DFT results

When ordered Sc₀.₄In₀.₂Al₀.₄N (space group R3m) is calculated with MACE-MPA-0+D3(BJ) (machine-learned potential), the ΔEf is -1.28 eV per atom.

When Ba₂ZrPbO₆ (space group Fm3̄m) is calculated with MACE-MPA-0 (machine-learned potential), the ΔEf is -2.62 eV per atom.

We ran SevenNet-0 (machine-learned potential) on Pb₃GeSe₄ (space group P4/mmm) and found that its ΔEf is -0.45 eV per atom.

We ran PET-OMat-S (machine-learned potential) on Ta₂W₄CN₅ (space group P3m1) and found that its ΔEf is -0.42 eV per atom.

We ran MACE-MPA-0 (machine-learned potential) on MgSeO (space group R3) and found that its ΔEf is -1.38 eV per atom.

We ran rSCAN on tulameenite (FePt₂Cu) (remark: not the ground state; doubtful: it includes the strain energy of another functional's geometry) and found that its ΔEf is -0.26 eV per atom.

We ran GGA-PBE on ordered In₀.₅Ga₀.₅Te₀.₅Se₀.₅ (space group Ima2) (remark: doubtful: it includes the strain energy of another functional's geometry) and found that its ΔEf is -0.38 eV per atom.

We ran DFT-LDA on BaMgFeH6 (space group F-43m) and found that its ΔEf is -0.44 eV per atom.

When Cr₂VWMn₄ (space group R3̄m) is calculated with revPBE (remark: doubtful: it includes the strain energy of another functional's geometry), the ΔEf is 0.09 eV per atom.

We ran PET-OMat-S (machine-learned potential) on HfTa₂W₂Cr (space group C2/m) and found that its ΔEf is 0.13 eV per atom.

We ran PBE+U on NaCr₇O₁₂ (space group Im3̄) and found that its ΔEf is -2.10 eV per atom.

We ran rSCAN on Ti3TlC (space group Pm-3m) and found that its ΔEf is -0.55 eV per atom.

We ran GGA-PBE on lanthanum ferrite (LaFeO₃) (space group Pm3̄m) (remark: doubtful: it includes the strain energy of another functional's geometry) and found that its ΔEf is -2.35 eV per atom. When LaFeO3 (Pnma) is measured, the formation enthalpy is -1351 kJ/mol (compiled experimental thermochemistry).

We ran GGA-PBE on CdSn2O5 (space group Cmcm) and found that its ΔEf is -1.45 eV per atom.

We ran GGA-PBE on Ni₄Ta₄Ge₇ (space group I4/mmm) and found that its ΔEf is -0.26 eV per atom.

When potassium dithioferrate (KFeS₂) (space group C2/c) is calculated with GGA-PBE (remark: doubtful: it includes the strain energy of another functional's geometry), the ΔEf is -0.84 eV per atom.

When Zr₃Ta₃Sn₄ (space group Amm2) is calculated with vdW-DF-cx (remark: doubtful: it includes the strain energy of another functional's geometry), the ΔEf is -0.13 eV per atom.

When Ga2SbAs3 (space group Imm2) is calculated with PET-MAD-S 1.6 (machine-learned potential), the ΔEf is -0.09 eV per atom.

When Mn₂NF (space group R3̄m) is calculated with revPBE (remark: not the ground state; doubtful: it includes the strain energy of another functional's geometry), the ΔEf is -0.56 eV per atom.

We ran SevenNet-0+D3(BJ) (machine-learned potential) on Sr2PbSnO6 (space group C2/m) and found that its ΔEf is -2.11 eV per atom.

When ordered WTiSe₀.₅Te₃.₅ (space group P3m1) is calculated with MACE-MPA-0 (machine-learned potential) (remark: doubtful: it includes the strain energy of another functional's geometry), the ΔEf is -0.40 eV per atom.

When Ba₂SrHf₃O₉ (space group P4/mmm) is calculated with GGA-PBEsol, the ΔEf is -3.48 eV per atom.

When YLuO₃ (space group R32) is calculated with r²SCAN (remark: doubtful: it includes the strain energy of another functional's geometry), the ΔEf is -3.83 eV per atom.

When ZrMoPd₆ (space group Pmm2) is calculated with WC (remark: doubtful: it includes the strain energy of another functional's geometry), the ΔEf is -0.44 eV per atom.

We ran GGA-PBE on HfTiVCo₉ (space group R3m) and found that its ΔEf is -0.20 eV per atom.

We ran r²SCAN on GaVGe2 (space group R3m) (remark: doubtful: it includes the strain energy of another functional's geometry) and found that its ΔEf is 0.29 eV per atom.

When paraelectric lithium niobate is calculated with GGA-PBEsol (remark: doubtful: it includes the strain energy of another functional's geometry), the ΔEf is -2.61 eV per atom. When LiNbO3 (hexagonal, R3c) is measured, the formation enthalpy is -1365.2 kJ/mol (298 K).

When Sc₄AlBN₆ (space group P3m1) is calculated with r²SCAN, the ΔEf is -1.43 eV per atom.

When ordered Hf₀.₅Ti₀.₅Ge (space group R3̄m) is calculated with GGA-PBE, the ΔEf is -0.52 eV per atom.

When Mn₅S₈ (space group C2/m) is calculated with DFT-LDA (remark: doubtful: it includes the strain energy of another functional's geometry), the ΔEf is -0.71 eV per atom.

We ran r2SCAN+D3(BJ) on HfPtS4 (space group P3m1) and found that its ΔEf is -1.19 eV per atom.

When MgZn₂O₃ (space group P6₃mc) is calculated with GGA-PBEsol (remark: doubtful: it includes the strain energy of another functional's geometry), the ΔEf is -1.87 eV per atom.